We ran r²SCAN+rVV10 on ScBi2YO8 in #5 and found that its cell volume per atom is 12.4 Å3/atom.

When Ba6Y6RhPd24Zn8 in R3m is calculated with r2SCAN, the magnetic moment is 0.00 μ_B/atom.

When Al32AsP31 in Pm is calculated with an optimally tuned hybrid (PBE-based), the tuned short-range Hartree–Fock exchange fraction is 31.6 % and the spread Ω of the Wannier function used in the optimal tuning is 2.81 Å².

We ran r2SCAN on Hf4Zr2Sn3N4 in P3m1 and found that its modulus of rigidity (G) is 101 GPa and its modulus of elasticity in tension is 250 GPa.

When Zn2InSbTe2 in Imm2 is calculated with r²SCAN+rVV10, the calculated bandgap is 1.10 eV.

We ran PBEsol on ordered Ba1.5Sr0.5Si in #11 and found that its ΔEf is -0.38 eV atom⁻¹.

We ran r2SCAN on Al2CuNdLa2O9 in #13 and found that its ΔEf is -3.15 eV atom⁻¹.

We ran r²SCAN+rVV10 on Rb2GdYO4 in P2/m and found that its maximum atomic magnetic moment μ_max is 6.86 Bohr magnetons, its volume magnetization μ0M is 0.00 T and its energy of the lowest non-ferromagnetic order relative to the ferromagnetic state is -2 meV per magnetic atom.

We ran r²SCAN+rVV10, from the elastic constants on X1-LSO and found that its polycrystalline longitudinal sound velocity is 5.00 km s⁻¹, its shear-wave speed in the polycrystal is 2.61 km s⁻¹ and its elastic Debye temperature is 371 K.

When Hf4SiN3 in #194 is calculated with r2SCAN, the calculated bandgap is 0.00 eV.

We ran the study of a defect (r²SCAN, against HSE06's band edges) on Mn on Ge's site in Ca2HfGeO6 in P21/c and found that its defect formation energy E_f (EF at midgap, most favorable chemical potentials) is -0.19 eV.

When Bi2Li2RbSbTe3Se3 in #12 (gap: HSE06, wavelength: 500, thickness: 500) is calculated with r²SCAN with spin-orbit coupling, by independent particles and with the shift to HSE06's gap, at long wavelengths, the index of refraction n(λ → ∞) at the independent-particle level with spin-orbit effects is 3.44 and the independent-particle birefringence in the long-wavelength limit including SOC is 0.556.

When HfRaS3 in #62 is calculated with HSE06, the calculated direct gap Eg^dir is 1.82 eV.

When Ti4Cr2Ba2O13 in #12 is calculated with HSE06, the cell volume per atom is 12.5 Å3/atom.

We ran r2SCAN on CuSO3F in C2/m and found that its magnetic moment is 0.00 μ_B/atom.

We ran HSE06 on V4HfO12 in #4 and found that its cell volume per atom is 18.8 Å3/atom.

When strontium fluoroberyllate in #88 is calculated with a hybrid's calculation of manganese's light (HSE06 ΔSCF on r²SCAN+U's structure, scaled to measurement), the emission energy Eem of Mn²⁺ is 2.52 eV.

We ran r2SCAN on Ba3KSiS3 in #217 and found that its density is 3.61 g/cc, its ΔE vs. competing phases is 78 meV per atom and its cohesive energy is 4.33 eV atom⁻¹.

When Ga2In8GdRbTe12 in #5 is calculated with HSE06, the calculated direct gap Eg^dir is 0.83 eV.

When a neutral La vacancy (VLa) in Ag3Mg2La3LiAs6 in #8 is calculated with r2SCAN, the M_tot(with vacancy) − M_tot(pristine) is 0.60 Bohr magnetons.

We ran r²SCAN+U on FeNiMg6O8 in #71 and found that its ΔEf is -2.61 eV atom⁻¹.

When BeNiCoB in #216 is calculated with r2SCAN, the cell volume per atom is 8.0 Å3/atom.

When Al6Mg9Na8SiP16 in #8 is calculated with r2SCAN, the cell volume per atom is 20.8 Å3/atom.

When Sc2TeSe2 in #70 is calculated with r2SCAN, the ε_elec from r2SCAN is 9.53.